First-principles data

compound & symmetry & case & method & remark & maximum zone-center phonon frequency (no LO-TO splitting) [1/cm] & measured \\
\hline
Pt4Pd6LiCu & No. 139 & - & PBEsol & without LO-TO splitting & 427 & - \\
CsOsF6 & R-3m & - & MACE-MPA-0+D3(BJ) (machine-learned potential) & without LO-TO splitting & 644 & - \\
CdHgZn2Te4 & No. 38 & - & Stillinger-Weber (force field) & without LO-TO splitting & 261 & - \\
In2Al2PAs3 & No. 115 & +1% (110) biaxial strain & PBEsol & without LO-TO splitting & 364 & - \\
Rb2CdI3Cl & Immm & - & LDA & without LO-TO splitting & 247 & - \\
CuGaSe2 & No. 84 & - & PBEsol & without LO-TO splitting & 315 & CuGaSe2 (I-42d): highest zone-centre phonon 257 cm⁻¹ (polarised infrared reflectivity) \\
Pb2MgSe2Te & No. 71 & - & PBEsol & without LO-TO splitting & 180 & - \\
alpha-VIr & - & - & HSE06 & without LO-TO splitting & 393 & - \\
Ca6ZrSe8 & No. 225 & -1.2% (111) biaxial strain & PBEsol & without LO-TO splitting & 265 & - \\
BaCa3Se4 & No. 123 & at 2 GPa & PBEsol & without LO-TO splitting & 241 & - \\
GaN & No. 136 & - & PBEsol & without LO-TO splitting & 730 & GaN (F-43m): highest zone-centre phonon 552 cm⁻¹ \\
Ru5Ge & No. 164 & - & HSE06 & without LO-TO splitting & 240 & - \\
SrSn2 & No. 164 & - & r2SCAN & without LO-TO splitting & 161 & - \\
GaSeH & No. 1 & - & rev-vdW-DF2 & without LO-TO splitting & 4724 & - \\
Sr2AlNbO6 & I4/m & - & PET-OMAD-S (machine-learned potential) & without LO-TO splitting & 830 & - \\
TiZnRhGa & No. 119 & - & PBEsol & without LO-TO splitting & 262 & - \\